Calculated properties

We ran r²SCAN on RbLi6NbO6 [R-3m] and found that its net spin moment is 0.00 μB per atom. We ran PBE against the same mixture on monoclinic F12P2S4 [C2/m, no. 12] (compare: mixture) and found that its formation energy from competing phases (GGA-PBE) is 6 meV atom⁻¹. When rhombohedral AlCrCu2O4 [R-3m, no. 166] is calculated with r2SCAN+U, the cell volume per atom is 10.4 Å³/atom. We ran HSE06 on tetragonal ordered Sr0.8Ca0.2O [I4/m, no. 87] and found that its net spin moment is 0.00 μB per atom. When tetragonal NO3Sr2Ta [P4_2/m, no. 84] is calculated with r2SCANh, the E_form is -2.80 eV per atom. We ran r²SCAN on hexagonal CaZn5 [P6/mmm, no. 191] and found that its cell volume per atom is 17.0 Å³/atom. We ran r²SCAN on monoclinic Cr5KSe4Te4 [C2/m, no. 12] and found that its cell volume per atom is 24.4 Å³/atom. We ran r2SCAN+rVV10 on orthorhombic ordered Na0.5Li0.5BeN [C222_1, no. 20] and found that its cell volume per atom is 10.4 Å³/atom. We ran r²SCAN on MgNi2Sb [Fm-3m] and found that its E_form is -0.20 eV per atom. We ran r2SCAN+rVV10 on orthorhombic Ag3Br2I [Pmmm, no. 47] and found that its E_form is -0.37 eV per atom. We ran HSE06 on orthorhombic BeCsF3 [Pnma, no. 62] and found that its calculated smallest direct gap is 8.99 eV. We ran PBE on cubic double perovskite CoLa2MnO6 and found that its maximum on-site magnetic moment is 2.67 μ_B, its saturation magnetisation μ_0M_s is 0.41 T, its absolute spin polarisation at the Fermi level is 11 % and its energy of the lowest non-ferromagnetic order relative to the ferromagnetic state is 313 meV per magnetic atom. Experimentally, CoLa2MnO6 (P21/c) has a saturation moment per atom of 0.568 μB (powder, 5 K, vibrating-sample magnetometry at 5 T).